Computed values

CoPtPdZn [Pmm2], +1% biaxial strain in the (100) plane by DFT (PBEsol) (remark: doubtful: it includes the strain energy of another functional's geometry) => strain energy per atom 11.72 meV per atom
WMo3O12 [Pm], +1.5% biaxial strain in the (001) plane by r2SCAN+rVV10 => hole effective mass (harmonic mean over directions) 1.808 m₀
RuWCN [P63mc] by revTPSS => DOS near EF (about ±0.2 eV) 0.613 states/eV per atom
RuNiAl2 [P4/mmm], +3% biaxial strain in the (001) plane by DFT (PBE) => DOS near EF (about ±0.2 eV) 0.344 states/eV per atom, average Fermi velocity 5.408 10⁵ m/s, strain energy per atom 22.20 meV per atom, mean in-plane normal stress in the tension-positive convention 9.061 GPa
RbN3 (rubidium azide) [P4/mmm] by DFT (r2SCAN) => hole effective mass (harmonic mean over directions) 2.096 m₀
Pb2TiSnO6 [P4/mmm] by SevenNet-l3i5 (machine-learned potential) => VRH shear modulus G 80.81 GPa, polycrystalline Young's modulus (Hill) 206.7 GPa, single-crystal elastic constant C11 269.2 GPa, single-crystal elastic constant C12 106.1 GPa, single-crystal elastic constant C13 98.69 GPa, single-crystal elastic constant C33 258.1 GPa
SrCaMn2Bi4 [P4mm], -1.2% uniaxial strain along [100] by DFT (PBE) (remark: not the ground state; doubtful) => DOS near EF (about ±0.2 eV) 0.692 states/eV per atom
V2Se3Te, 2D form by DFT (PBEsol) (remark: doubtful) => electron affinity χ 5.11 eV
TmCd [Pm-3m] by PW91 => net magnetization 0.64 μB per atom
Fe2Si (diiron silicide) [P-3m1] by DFT (r2SCAN) => net magnetization 1.13 μB per atom
marcasite-type osmium diphosphide, +2% uniaxial strain along [100] by DFT-LDA => calculated bandgap energy 0.66 eV; vs measured: unstrained OsP2 (Pnnm): band gap 1.2 eV (powder, 300 K, optical reflectance)
NaGe5 [P-421m], +2% uniaxial strain along [110] by r2SCAN+rVV10 => DOS near EF (about ±0.4 eV) 0.186 states/eV per atom
RbLuF4 [R-3m] by PET-MAD-S 1.6 (machine-learned potential) => lowest optical-branch frequency at the BZ center (negative for an imaginary mode) 65.01 cm-1
TiSe2, sheet, on the lattice of TiS2 by DFT (PBEsol) => average nearest-neighbor distance 2.521 Å, thickness between the outermost atoms 3.318 Å, ⟨dNN⟩ (Se site, 3-fold coordination) 2.521 Å
CsInZr2O6 [P4/mmm] by SevenNet-l3i5 (machine-learned potential) => atomic volume 14.9 A^3/atom
CsKSnF6 [P3m1] by DFT (PBEsol) => lowest optical-branch frequency at the BZ center (negative for an imaginary mode) 23.83 cm-1
BiF3 (bismuth fluoride) [Pnma] by DFT (PBE) => atomic volume 14.8 A^3/atom; vs measured: BiF3 (Fm-3m): volume 12.10 Å³/atom (295 K, diffraction)
Pb2ZrSnO6 [Cm], +2.4% biaxial strain in the (001) plane by HSE06@PBE (remark: doubtful: the step to a band edge, which was taken from another method's bands, may not hold here) => calculated bandgap energy 3.66 eV
In3GaAs4 [P-43m] by DFT (PBE) (remark: doubtful) => lowest optical-branch frequency at the BZ center (negative for an imaginary mode) 53.02 cm-1
CuZnO2 [P-4m2] by DFT (PBEsol) => theoretical density 5.831 g cm⁻³, average nearest-neighbor distance 1.953 Å, cell length a 3.137 Å, c-axis length 4.657 Å, ⟨dNN⟩ (Cu site, 4-fold coordination) 1.953 Å
YReFe2Si2 [Cmmm] by DFT (PBE) => atomic volume 15.0 A^3/atom
Ta3Ge4Si2 [C2], +2.25% shear strain between [010] and [001] by DFT (r2SCAN) => DOS near EF (about ±0.2 eV) 0.360 states/eV per atom, strain energy per atom 3.068 meV per atom, shear stress 2.849 GPa
InAlSb2 [R3m], +1.5% biaxial strain in the (0001) plane by DFT (PBEsol) => lowest optical-branch frequency at the BZ center (negative for an imaginary mode) 39.00 cm-1
WC (tungsten carbide) [P63mc] by DFT (PBEsol) => theoretical density 13.03 g cm⁻³, average nearest-neighbor distance 1.994 Å, cell length a 3.116 Å, c-axis length 11.88 Å, ⟨dNN⟩ (W site, 4-fold coordination) 2.033 Å; vs measured: WC (simple hexagonal, P-6m2): density 15.7 g/cm³